Computed values

Formula; Symmetry; expt.; Method; Remark; Result
NbPd₂ScSn₂; Pmn2₁; -; r2SCAN; -; "maximum phonon frequency 248 cm^-1; frequency of the highest longitudinal optical (LO) mode at the Γ point 247 cm^-1; mean vibrational frequency 161 cm^-1; Debye temperature from the mean lattice vibrational frequency 310 K; largest phonon DOS gap 0 cm^-1; ZPE 30.0 meV atom⁻¹"
Ag2CdGeS4; Pna21; -; r2SCAN; -; "maximum phonon frequency 399 cm^-1; frequency of the highest longitudinal optical (LO) mode at the Γ point 399 cm^-1; mean vibrational frequency 180 cm^-1; Debye temperature from the mean lattice vibrational frequency 345 K; largest phonon DOS gap 56 cm^-1; ZPE 33.5 meV atom⁻¹"
BaO₈S₂V; R3̄; -; r2SCAN+U; -; "maximum phonon frequency 1202 cm^-1; frequency of the highest longitudinal optical (LO) mode at the Γ point 1192 cm^-1; mean vibrational frequency 483 cm^-1; Debye temperature from the mean lattice vibrational frequency 928 K; largest phonon DOS gap 336 cm^-1; ZPE 89.9 meV atom⁻¹"
F₅LaNi; C2/c; -; r2SCAN+U; -; "maximum phonon frequency 593 cm^-1; frequency of the highest longitudinal optical (LO) mode at the Γ point 593 cm^-1; mean vibrational frequency 238 cm^-1; Debye temperature from the mean lattice vibrational frequency 457 K; largest phonon DOS gap 0 cm^-1; ZPE 44.3 meV atom⁻¹"
NiTi3S6; R-3; -; r2SCAN; -; "maximum phonon frequency 403 cm^-1; mean vibrational frequency 234 cm^-1; Debye temperature from the mean lattice vibrational frequency 448 K; largest phonon DOS gap 19 cm^-1; ZPE 43.5 meV atom⁻¹; gravimetric heat capacity at constant volume (298 K) 0.563 kJ/(kg K)"
Na₂O₁₂P₄Sr; P4/nbm; -; r2SCAN; -; "maximum phonon frequency 1351 cm^-1; frequency of the highest longitudinal optical (LO) mode at the Γ point 1349 cm^-1; mean vibrational frequency 492 cm^-1; Debye temperature from the mean lattice vibrational frequency 943 K; largest phonon DOS gap 79 cm^-1; ZPE 91.4 meV atom⁻¹"
CaNi4O8; R-3m; -; r2SCAN+U; -; "maximum phonon frequency 675 cm^-1; frequency of the highest longitudinal optical (LO) mode at the Γ point 671 cm^-1; mean vibrational frequency 426 cm^-1; Debye temperature from the mean lattice vibrational frequency 818 K; largest phonon DOS gap 0 cm^-1; ZPE 79.3 meV atom⁻¹"
PdS₄Se₂Ta₂; C2/m; -; r2SCAN+rVV10; may be too low, without LO-TO splitting; maximum phonon frequency 377 cm^-1
Mn₃Pd₅; Cmmm; -; r2SCAN; -; "maximum phonon frequency 234 cm^-1; mean vibrational frequency 151 cm^-1; Debye temperature from the mean lattice vibrational frequency 290 K; largest phonon DOS gap 0 cm^-1; ZPE 28.1 meV atom⁻¹; gravimetric heat capacity at constant volume (298 K) 0.273 kJ/(kg K)"
Bi12TiO20; I23; -; r2SCAN; -; "maximum phonon frequency 719 cm^-1; mean vibrational frequency 268 cm^-1; Debye temperature from the mean lattice vibrational frequency 514 K; largest phonon DOS gap 45 cm^-1; ZPE 49.8 meV atom⁻¹; gravimetric heat capacity at constant volume (298 K) 0.240 kJ/(kg K)"
Ge₃La₂Zn₆; P6̄2m; -; r2SCAN; -; "maximum phonon frequency 245 cm^-1; mean vibrational frequency 135 cm^-1; Debye temperature from the mean lattice vibrational frequency 260 K; largest phonon DOS gap 18 cm^-1; ZPE 25.2 meV atom⁻¹; gravimetric heat capacity at constant volume (298 K) 0.297 kJ/(kg K)"
L10 FePd; P4/mmm; -; r2SCAN; -; "maximum phonon frequency 259 cm^-1; mean vibrational frequency 163 cm^-1; Debye temperature from the mean lattice vibrational frequency 313 K; largest phonon DOS gap 0 cm^-1; ZPE 30.4 meV atom⁻¹; gravimetric heat capacity at constant volume (298 K) 0.291 kJ/(kg K)"
high-temperature clinoenstatite (MgSiO3); C2/c; MgSiO3 (phase not stated): Debye temperature 710 K; r2SCAN; -; "maximum phonon frequency 1159 cm^-1; frequency of the highest longitudinal optical (LO) mode at the Γ point 1147 cm^-1; mean vibrational frequency 497 cm^-1; Debye temperature from the mean lattice vibrational frequency 954 K; largest phonon DOS gap 129 cm^-1; ZPE 92.5 meV atom⁻¹"
F₆PdRb₂; Fm3̄m; -; r2SCAN; -; "maximum phonon frequency 628 cm^-1; frequency of the highest longitudinal optical (LO) mode at the Γ point 628 cm^-1; mean vibrational frequency 245 cm^-1; Debye temperature from the mean lattice vibrational frequency 470 K; largest phonon DOS gap 247 cm^-1; ZPE 45.5 meV atom⁻¹"
BSi₂Ti₆; P6̄2m; -; r2SCAN; -; "maximum phonon frequency 639 cm^-1; mean vibrational frequency 287 cm^-1; Debye temperature from the mean lattice vibrational frequency 551 K; largest phonon DOS gap 134 cm^-1; ZPE 53.4 meV atom⁻¹; gravimetric heat capacity at constant volume (298 K) 0.535 kJ/(kg K)"
Bi₂MgNa₂Sr; Pmc2₁; -; r2SCAN+rVV10; -; "maximum phonon frequency 255 cm^-1; frequency of the highest longitudinal optical (LO) mode at the Γ point 237 cm^-1; mean vibrational frequency 115 cm^-1; Debye temperature from the mean lattice vibrational frequency 221 K; largest phonon DOS gap 10 cm^-1; ZPE 21.5 meV atom⁻¹"
As2Se3; C2/m; As2Se3 (amorphous): Debye temperature 350 K (calorimetric, glass, from Cp-T curves up to Tg, ±50 K, heat capacity curves); r2SCAN+rVV10; -; "maximum phonon frequency 259 cm^-1; frequency of the highest longitudinal optical (LO) mode at the Γ point 255 cm^-1; mean vibrational frequency 134 cm^-1; Debye temperature from the mean lattice vibrational frequency 257 K; largest phonon DOS gap 0 cm^-1; ZPE 24.9 meV atom⁻¹"
AgCuO₈S₂; C2/m; -; r2SCAN; may be too low, without LO-TO splitting; maximum phonon frequency 1158 cm^-1
double perovskite NdO₆SbSr₂; -; -; r2SCAN; -; "maximum phonon frequency 718 cm^-1; mean vibrational frequency 301 cm^-1; Debye temperature from the mean lattice vibrational frequency 577 K; largest phonon DOS gap 58 cm^-1; ZPE 55.9 meV atom⁻¹; gravimetric heat capacity at constant volume (298 K) 0.379 kJ/(kg K)"
SrSc2S4; Pnma; -; r2SCAN; -; "maximum phonon frequency 397 cm^-1; frequency of the highest longitudinal optical (LO) mode at the Γ point 397 cm^-1; mean vibrational frequency 209 cm^-1; Debye temperature from the mean lattice vibrational frequency 400 K; largest phonon DOS gap 0 cm^-1; ZPE 38.8 meV atom⁻¹"
IrLaO₆Sr₂; R3̄; -; r2SCAN; may be too low, without LO-TO splitting; maximum phonon frequency 729 cm^-1
Ga₄HfV₂; I4/mmm; Debye temperature 419 K (calorimetric, low-temperature heat capacity); r2SCAN; -; "maximum phonon frequency 314 cm^-1; mean vibrational frequency 185 cm^-1; Debye temperature from the mean lattice vibrational frequency 355 K; largest phonon DOS gap 0 cm^-1; ZPE 34.4 meV atom⁻¹; gravimetric heat capacity at constant volume (298 K) 0.290 kJ/(kg K)"
lanthanum molybdenum sulfide; R3̄; -; r2SCAN; -; "maximum phonon frequency 437 cm^-1; mean vibrational frequency 241 cm^-1; Debye temperature from the mean lattice vibrational frequency 461 K; largest phonon DOS gap 55 cm^-1; ZPE 44.7 meV atom⁻¹; gravimetric heat capacity at constant volume (298 K) 0.340 kJ/(kg K)"
Ag₂HgSe₂SiTe₂; Fmm2; -; r2SCAN+rVV10; "has imaginary modes; may be too low, without LO-TO splitting"; maximum phonon frequency 402 cm^-1
Ba₃GdO₉Re₂; P6₃/mmc; -; r2SCAN; may be too low, without LO-TO splitting; maximum phonon frequency 798 cm^-1
cuspidine-type Ga₂Gd₄O₉; -; -; r2SCAN; -; "maximum phonon frequency 799 cm^-1; mean vibrational frequency 318 cm^-1; Debye temperature from the mean lattice vibrational frequency 609 K; largest phonon DOS gap 58 cm^-1; ZPE 59.1 meV atom⁻¹; gravimetric heat capacity at constant volume (298 K) 0.328 kJ/(kg K)"
AsKNiO₄; R3̄; -; r2SCAN+U; -; "maximum phonon frequency 899 cm^-1; frequency of the highest longitudinal optical (LO) mode at the Γ point 896 cm^-1; mean vibrational frequency 360 cm^-1; Debye temperature from the mean lattice vibrational frequency 691 K; largest phonon DOS gap 244 cm^-1; ZPE 67.0 meV atom⁻¹"
perovskite CrMn₂O₆Sb; -; -; r2SCAN+U; -; "maximum phonon frequency 737 cm^-1; frequency of the highest longitudinal optical (LO) mode at the Γ point 733 cm^-1; mean vibrational frequency 356 cm^-1; Debye temperature from the mean lattice vibrational frequency 683 K; largest phonon DOS gap 10 cm^-1; ZPE 66.2 meV atom⁻¹"
BiIrO₆Sr₂; P2₁/c; -; r2SCAN; "has imaginary modes; may be too low, without LO-TO splitting"; maximum phonon frequency 645 cm^-1
As₂BiS₄; P1; -; r2SCAN+rVV10; -; "maximum phonon frequency 397 cm^-1; frequency of the highest longitudinal optical (LO) mode at the Γ point 397 cm^-1; mean vibrational frequency 179 cm^-1; Debye temperature from the mean lattice vibrational frequency 343 K; largest phonon DOS gap 13 cm^-1; ZPE 33.2 meV atom⁻¹"
Ba₃Cu₂O₅; Immm; -; r2SCAN; -; "maximum phonon frequency 529 cm^-1; frequency of the highest longitudinal optical (LO) mode at the Γ point 529 cm^-1; mean vibrational frequency 231 cm^-1; Debye temperature from the mean lattice vibrational frequency 442 K; largest phonon DOS gap 0 cm^-1; ZPE 42.9 meV atom⁻¹"
Ca₂LaO₆Ru; Pc; -; r2SCAN; -; "maximum phonon frequency 702 cm^-1; mean vibrational frequency 319 cm^-1; Debye temperature from the mean lattice vibrational frequency 613 K; largest phonon DOS gap 28 cm^-1; ZPE 59.4 meV atom⁻¹; gravimetric heat capacity at constant volume (298 K) 0.481 kJ/(kg K)"